α-CsCl by PBEsol => longitudinal speed of sound in a polycrystal 2.815 km/s, transverse speed of sound in a polycrystal 1.614 km/s, elastic Debye temperature 165.5 K; vs measured: longitudinal speed of sound = 2.809 km/s (CsCl type, 298 K, Hill average from single-crystal constants, ultrasonic pulse), transverse speed of sound = 1.594 km/s (CsCl type, 286 K, Hill average from single-crystal constants, ultrasonic pulse), Debye temperature = 176 K (CsCl type, 298 K)
rock-salt CaTe by PET-MAD-S 1.6 (machine-learned potential) => longitudinal speed of sound in a polycrystal 4.208 km/s, transverse speed of sound in a polycrystal 2.490 km/s, elastic Debye temperature 257.1 K
zinc telluride (ZnTe) in F-43m by Stillinger-Weber (force field) => longitudinal speed of sound in a polycrystal 3.712 km/s, transverse speed of sound in a polycrystal 1.882 km/s, elastic Debye temperature 205.8 K; vs measured: longitudinal speed of sound = 3.8 km/s (298 K), Debye temperature = 222 K
BeAl2Ni3 intermetallic in P-3m1 by PBE => longitudinal speed of sound in a polycrystal 6.376 km/s, transverse speed of sound in a polycrystal 3.144 km/s, elastic Debye temperature 470.1 K
c-BN by LDA => longitudinal speed of sound in a polycrystal 16.15 km/s, transverse speed of sound in a polycrystal 10.63 km/s, elastic Debye temperature 1935 K; vs measured: longitudinal speed of sound = 16000 m/s (zinc blende, orientational average, inelastic X-ray scattering), transverse speed of sound = 10780 m/s, or 10.78 km/s (zinc blende, average calculated from measured elastic moduli), Debye temperature = 1860 K (calorimetric, T→0 limit from published cryogenic heat capacities)
ordered KAl0.5In0.5Te2 in I-42m by PBE+D3(BJ) => longitudinal speed of sound in a polycrystal 2.980 km/s, transverse speed of sound in a polycrystal 1.758 km/s, elastic Debye temperature 181.9 K
Rh in Fm-3m by PET-OMAD-S (machine-learned potential) => longitudinal speed of sound in a polycrystal 6.355 km/s, transverse speed of sound in a polycrystal 3.745 km/s, elastic Debye temperature 519.2 K; vs measured: longitudinal speed of sound = 6 km/s, transverse speed of sound = 3465 m/s (polycrystal, 293 K), Debye temperature = 480 K (low-temperature value)
Al2InGa3AsN5 in P3 by PET-MAD-S 1.6 (machine-learned potential) => longitudinal speed of sound in a polycrystal 7.044 km/s, transverse speed of sound in a polycrystal 3.958 km/s, elastic Debye temperature 555.7 K
Si4Ge3C in P-43m by PBE => longitudinal speed of sound in a polycrystal 6.804 km/s, transverse speed of sound in a polycrystal 4.078 km/s, elastic Debye temperature 507.0 K
Cd6SeSTe4 in P3 by PBE+D3(BJ) => longitudinal speed of sound in a polycrystal 3.347 km/s, transverse speed of sound in a polycrystal 1.539 km/s, elastic Debye temperature 162.4 K
ordered Sn0.875Ge0.125 in P-43m by LDA => longitudinal speed of sound in a polycrystal 3.801 km/s, transverse speed of sound in a polycrystal 2.199 km/s, elastic Debye temperature 230.1 K
Ga3Al3AsP5 in Cm by SevenNet-l3i5 (machine-learned potential) => longitudinal speed of sound in a polycrystal 6.176 km/s, transverse speed of sound in a polycrystal 3.392 km/s, elastic Debye temperature 406.8 K
ordered Mg0.25Zn0.25Cd0.5O in Amm2 by PBEsol => longitudinal speed of sound in a polycrystal 5.203 km/s, transverse speed of sound in a polycrystal 2.167 km/s, elastic Debye temperature 303.5 K
half-Heusler YPtSb by r2SCAN+rVV10 => longitudinal speed of sound in a polycrystal 4.390 km/s, transverse speed of sound in a polycrystal 2.388 km/s, elastic Debye temperature 276.8 K; vs measured: longitudinal speed of sound = 4.409 km/s (polycrystal, 92.4% dense, ultrasonic pulse echo), transverse speed of sound = 2.512 km/s (polycrystal, 92.4% dense, ultrasonic pulse echo), Debye temperature = 283 K (polycrystal, 92.4% dense, from elastic constants, from ultrasonic pulse-echo speeds of sound)
ordered In0.75Ga0.25Sb in P-43m by PBE => longitudinal speed of sound in a polycrystal 3.480 km/s, transverse speed of sound in a polycrystal 1.932 km/s, elastic Debye temperature 196.1 K
Cs4BrCl3 in Im-3m by PBEsol => longitudinal speed of sound in a polycrystal 2.717 km/s, transverse speed of sound in a polycrystal 1.560 km/s, elastic Debye temperature 157.9 K